First-principles data

In experiments on WO3 (phase not stated), the band gap is 2.6 eV (direct). PBEsol gives WO3 (space group Pm-3m) a calculated electronic band gap of 0.55 eV. PBE predicts that NbTaTi6Si8 (space group Pmm2) (remark: doubtful: it includes the strain energy of another functional's geometry) has a formation energy per atom of -0.47 eV/atom. Experiment gives unstrained NaSn2As2 (R-3m) a volume of 25.55 Å³/atom (diffraction). PBEsol predicts that NaSn2As2 (space group R-3m) (+0.5% biaxial strain in the (0001) plane) has a volume per atom of 25.6 Å^3/atom. WC predicts that a sheet of NbWS4 has a density of states within about 0.2 eV of the Fermi energy of 0.448 states/eV per atom. rigid-ion Morse (force field) gives Ca3ZnO4 (space group R-3m) a volume per atom of 12.4 Å^3/atom. PET-OMAD-S+D3(BJ) (machine-learned potential) predicts that ordered In₀.₇₅Ga₀.₂₅Se (space group P3m1, No. 156) (biaxially strained by +2% in the (0001) plane) has a strain-induced change in total energy of 5.509 meV atom⁻¹ and an average of the two in-plane principal stresses (tension taken as positive) of 1.604 GPa. PET-OMat-S (machine-learned potential) gives PtW (space group P4/mmm, No. 123) a volume per atom of 15.6 Å^3/atom. Tersoff (force field) predicts that SiO2 (space group P1) (-2% biaxial strain in the (001) plane) has a strain-induced change in total energy of 3.936 meV atom⁻¹ and an average of the two in-plane principal stresses (tension taken as positive) of -1.659 GPa. PET-OMat-S (machine-learned potential) predicts that Pb₂NiMnY₂ (space group P4̄m2, No. 115) has a C44 of 22.02 GPa. Experimentally, InAs (F-43m) has a volume of 27.79 Å³/atom (diffraction). r²SCAN+rVV10 predicts that WZ indium monoarsenide has a volume per atom of 28.2 Å^3/atom. HSE06@PBE predicts that La₃CI₅ (space group P1̄, No. 2) has a calculated minimum direct band gap of 0.655 eV. PBEsol gives SnTiS₄ (space group Pc, No. 7) (lattice parameters set to ZrSnS₄ values) a nearest-neighbor distance averaged over all atoms of 2.458 Å and a mean bond length between the Ti site and its 7 nearest neighbours of 2.542 Å.